CoAu2(CN)8·8H2O (P-1): theory against experiment

### Volume
| source | value | notes |
|---|---|---|
| r2SCAN+rVV10 | 11.73 Å³/atom | calculated |
| experiment | 12.53 Å³/atom | 293 K, diffraction |